{"formula": "Ga6PAs5", "sg": "C222, orthorhombic", "xc": "PET-OMAD-S (machine-learned potential)", "remark": "without LO-TO splitting", "ω_max(Γ) [cm⁻¹]": 339}
{"formula": "Mg2Hg2Se3Te", "sg": "P3m1, trigonal", "xc": "r2SCAN", "remark": "without LO-TO splitting", "ω_max(Γ) [cm⁻¹]": 308}
{"formula": "BaSrZnAg", "sg": "F-43m, cubic", "xc": "PET-OMat-S (machine-learned potential)", "remark": "without LO-TO splitting", "ω_max(Γ) [cm⁻¹]": 101}
{"formula": "Fe3Se", "sg": "Cmcm", "xc": "HSE06", "remark": "doubtful: the run may have ended in a false, metastable or unconverged electronic or spin state; without LO-TO splitting", "ω_max(Γ) [cm⁻¹]": 281}
{"formula": "La2Mn2O3Te2", "sg": "Immm, orthorhombic", "xc": "PET-OMat-S (machine-learned potential)", "remark": "without LO-TO splitting", "ω_max(Γ) [cm⁻¹]": 416}
{"formula": "SrZrSi2O7", "sg": "Cmcm, orthorhombic", "xc": "PBEsol", "remark": "without LO-TO splitting", "ω_max(Γ) [cm⁻¹]": 1188}
{"formula": "Al3P2Sb", "sg": "Imm2, orthorhombic", "xc": "PET-OMAD-S (machine-learned potential)", "remark": "without LO-TO splitting", "ω_max(Γ) [cm⁻¹]": 427}
{"formula": "ScPtPdIn", "sg": "F-43m, cubic", "xc": "HSE06", "remark": "without LO-TO splitting", "ω_max(Γ) [cm⁻¹]": 218}
{"formula": "YSc4InN6", "sg": "P-3m1, trigonal", "xc": "PBEsol", "remark": "without LO-TO splitting", "ω_max(Γ) [cm⁻¹]": 620}
{"formula": "β-TiCu3", "case": "-2% axial strain in the [010] direction", "xc": "EAM (force field)", "remark": "without LO-TO splitting", "ω_max(Γ) [cm⁻¹]": 283}
{"formula": "Ca3YLu2Ni6", "sg": "Cmmm, orthorhombic", "xc": "PET-OMat-S (machine-learned potential)", "remark": "without LO-TO splitting", "ω_max(Γ) [cm⁻¹]": 208}
{"formula": "magnesium hexafluorotitanate (MgTiF6)", "sg": "Fm-3m, cubic", "xc": "PBEsol", "remark": "without LO-TO splitting", "ω_max(Γ) [cm⁻¹]": 666}
{"formula": "NaLaSnO4", "sg": "P4/nmm, tetragonal", "xc": "PBEsol", "remark": "without LO-TO splitting", "ω_max(Γ) [cm⁻¹]": 720}
{"formula": "NiRhAl2", "sg": "R3m, rhombohedral", "xc": "PET-OMat-S (machine-learned potential)", "remark": "without LO-TO splitting", "ω_max(Γ) [cm⁻¹]": 376}
{"formula": "Bi2S2Te", "sg": "C2/m, monoclinic", "xc": "rVV10", "remark": "doubtful: it relaxed to a cell whose proportions differ from the given one's by over 8%; without LO-TO splitting", "ω_max(Γ) [cm⁻¹]": 226}
{"formula": "SrNiZnAl2", "sg": "I4mm, tetragonal", "xc": "PET-OMat-S (machine-learned potential)", "remark": "without LO-TO splitting", "ω_max(Γ) [cm⁻¹]": 284}
{"formula": "Ca3AsBrCl2", "sg": "P4/mmm, tetragonal", "case": "constrained to the Ca3SbBrCl2 lattice", "xc": "r2SCAN", "remark": "without LO-TO splitting", "ω_max(Γ) [cm⁻¹]": 199}
{"formula": "LuAu4", "sg": "I4/mmm, tetragonal", "xc": "HSE06", "remark": "without LO-TO splitting", "ω_max(Γ) [cm⁻¹]": 174}
{"formula": "Ti3In2", "sg": "R-3m, rhombohedral", "xc": "PBEsol", "remark": "without LO-TO splitting", "ω_max(Γ) [cm⁻¹]": 235}
{"formula": "BaHfN2", "sg": "P4/nmm", "xc": "r2SCAN", "remark": "without LO-TO splitting", "ω_max(Γ) [cm⁻¹]": 717}
{"formula": "Be2SnSiAs4", "sg": "I-4, tetragonal", "case": "+0.8% biaxial strain parallel to (110)", "xc": "PET-OMat-S (machine-learned potential)", "remark": "without LO-TO splitting", "ω_max(Γ) [cm⁻¹]": 532}
{"formula": "β-gallium(III) oxide", "sg": "C2/m, monoclinic", "case": "-0.8% axial strain in the [100] direction", "xc": "PBEsol", "remark": "without LO-TO splitting", "ω_max(Γ) [cm⁻¹]": 733, "lab value": "unstrained Ga2O3 (monoclinic beta, C2/m): highest zone-centre phonon = 766.9 cm⁻¹ (single crystal, 293 K, polarized micro-Raman)"}
{"formula": "Li2SiSSe2", "sg": "Imm2", "xc": "r2SCAN", "remark": "without LO-TO splitting", "ω_max(Γ) [cm⁻¹]": 493}
{"formula": "CdIn2SnO6", "sg": "R-3, rhombohedral", "xc": "PET-OMAD-S (machine-learned potential)", "remark": "without LO-TO splitting", "ω_max(Γ) [cm⁻¹]": 633}